At the PBE+U level, monoclinic Li4V3Cr5O16 (space group Cm) shows a highest spin magnetic moment among all atomic sites of 2.990 μ_B. At the HSE06 level, a 2D form of MnBi2Te4 shows a calculated Eg of 1.36 eV. At the LDA level, trigonal BaMg2Bi2 (space group P-3m1) shows a V/N of 32.6 Å^3/atom. As measured, it has a volume of 33.63 Å³/atom (diffraction). At the LDA level, SiSn (space group P63mc) shows a shear modulus (VRH average) of 43.39 GPa, a Hill-averaged Young's modulus of 106.9 GPa, an elastic constant C11 of 131.2 GPa, an elastic constant C12 of 39.25 GPa and an elastic constant C13 of 26.36 GPa. According to r²SCAN+SOC, cubic BaCaTi2O6 (space group Fm-3m) (remark: doubtful: the result may have an error that comes from the set-up or the analysis) has a me* of 0.63 m_0. According to rigid-ion Morse (force field), tetragonal SnO2 (space group P42/nmc) (under an applied pressure of 2 GPa) has a V/N of 11.6 Å^3/atom. Measurements on SnO2 (P42/mnm) at ambient pressure find a volume of 11.91 Å³/atom (diffraction). At the PBE level, orthorhombic SnSb (space group Pmna) ((001) in-plane biaxial strain of -3%) (remark: doubtful) shows a total energy per atom referenced to zero strain of 11.86 meV atom⁻¹. According to PBEsol, cubic ordered Sn0.25Si0.75C (space group P-43m) (under an applied pressure of 8 GPa) has a lowest optical phonon frequency at Γ (imaginary shown as negative) of 217.4 cm-1, a relative permittivity εr (electronic contribution, averaged over directions) of 7.917, a long-wavelength index of refraction (isotropic average) of 2.814 and an optical birefringence (extraordinary minus ordinary) of 0.000. According to MACE-MPA-0 (machine-learned potential), orthorhombic Fe2AlB2 (space group Cmmm) has a V/N of 8.6 Å^3/atom. In experiments on it, the volume is 9.28 Å³/atom (diffraction). At the revPBE level, AlB2-type VB2 shows a lowest optical phonon frequency at Γ (imaginary shown as negative) of 462.0 cm-1. At the PBE+D3(BJ) level, monoclinic TaMo3S5Te3 (space group Pm) (uniaxially strained by +2.4% along [100]) shows a V/N of 20.3 Å^3/atom. At the PBE level, L12 AuAg3 (space group Pm-3m) (remark: doubtful) shows a mean Fermi velocity ⟨vF⟩ of 10.85 10⁵ m/s. At the r²SCAN level, D019 Zr3Al shows a V/N of 21.1 Å^3/atom. Experimentally, Zr3Al (Pm-3m) has a volume of 21.18 Å³/atom (diffraction). According to PET-OMAD-S+D3(BJ) (machine-learned potential), hexagonal InTe (space group P63/mmc) (uniaxially strained by +1.5% along [11-20]) (remark: without LO-TO splitting) has a maximum zone-center phonon frequency (no LO-TO splitting) of 207 cm-1. According to PBE+D3(BJ), hexagonal CaFCl (space group P63/mmc) ((11-20) in-plane biaxial strain of -1%) has a total energy per atom referenced to zero strain of 0.884 meV atom⁻¹ and a direction-averaged in-plane stress σip (positive for tension) of -0.766 GPa. At the PBE level, SiSeH2 (space group P4/mmm) (on the lattice of SiTeH2) shows a mean density of states in a window of roughly ±0.2 eV centred on EF of 0.445 states/eV per atom. According to PBE, orthorhombic CuZn3O4 (space group Amm2) has a V/N of 12.3 Å^3/atom. At the PBE level, trigonal In2Ga5AlN8 (space group P3m1) ((0001) in-plane biaxial strain of -0.8%) shows a me* of 0.13 m_0. At the PBE level, monoclinic In2AlN2Sb (space group Pm) shows a mean density of states in a window of roughly ±0.4 eV centred on EF of 0.264 states/eV per atom. At the LDA level, trigonal SnSi2Ge3 (space group P3m1) ((0001) in-plane biaxial strain of +1%) shows a mean density of states in a window of roughly ±0.2 eV centred on EF of 0.048 states/eV per atom. At the SCAN level, monoclinic Ti2TaNbW4 (space group P2/m) (remark: doubtful: it includes the strain energy of another functional's geometry) shows a ΔEf of -0.02 eV per atom. At the PBEsol level, Mn3PtN (space group R-3m) (+1% biaxial strain in the (10-10) plane) shows a calculated Eg of 0.00 eV. According to rev-vdW-DF2, orthorhombic ordered Ge0.25Si0.75C (space group Pmm2) has a V/N of 11.4 Å^3/atom. At the rigid-ion Morse (force field) level, SnGe2O6 (space group C2/c) (+1% biaxial strain in the (001) plane, other dimensions held) shows a total energy per atom referenced to zero strain of 2.149 meV atom⁻¹ and a direction-averaged in-plane stress σip (positive for tension) of 2.450 GPa.